| crystal | space group | case | theory | result | measured |
|---|---|---|---|---|---|
| Mo4ReSi3 | I4/mcm | (101) surface | r2SCAN | work function 4.57 eV | - |
| α-PbO2-type GeO2 | Pbcn | temperature: 300, bands: hse06, carriers: electrons, doping: 19 | strained cells' levels (r2SCAN, without spin-orbit coupling) | electrons' deformation potential 14.1 eV | - |
| tetragonal Al2CO | I-42d, #122 | - | HSE06 | formation energy -1.31 eV/atom | - |
| NiO | P-3m1 | - | r2SCAN+U | calculated least direct gap 1.08 eV | NiO (R-3m): band gap 3.5 eV (4 K, optical reflectivity) |
| tetragonal YCu2Si2 | I4/mmm, #139 | (103) face | PBEsol | surface energy 1.52 J/m2 | - |
| monoclinic Al2Ge2O7 | C2/c, #15 | - | r2SCAN | bulk modulus 121 GPa | - |
| trigonal Ga2SnSe3 | P3m1, #156 | - | r2SCAN+rVV10 with independent particles and HSE06's gap | spread of the onset of absorption between polarisations 1.10 eV; electronic permittivity by independent particles 7.70; limiting solar efficiency of a film 500 nm thick 19.9 %; absorption coefficient at 589 nm 1.31 per μm | - |
| D022 TaAl3 | I4/mmm, #139 | (101) face | r2SCAN | surface energy 2.04 J/m2 | - |
| HfP2O7 | P212121 | - | HSE06 | calculated band gap 7.27 eV | - |
| orthorhombic K2NiO2 | Immm, #71 | - | r2SCAN+U | magnetic moment 0.00 μB/atom | - |
| orthorhombic Si2ON2 | Imm2, #44 | temperature: 300 | Boltzmann equation in the hybrid HSE06 | mean lattice thermal conductivity at 300 K by the Boltzmann equation in HSE06 91.72 W/(m K); lattice thermal conductivity in HSE06 at 300 K in the worst direction 75.2 W/(m K); ratio of the best direction's lattice thermal conductivity to the worst's at 300 K by the Boltzmann equation in HSE06 1.65; mean width of the phonons, as a share of their frequency, at 300 K by the Boltzmann equation in HSE06 0.43 %; share of the lattice thermal conductivity that is tunnelling between modes at 300 K by the Boltzmann equation in HSE06 0.19 % | - |
| tetragonal Hf2Al5Si | P-4m2, #115 | (112) face | r2SCAN | work function 4.11 eV | - |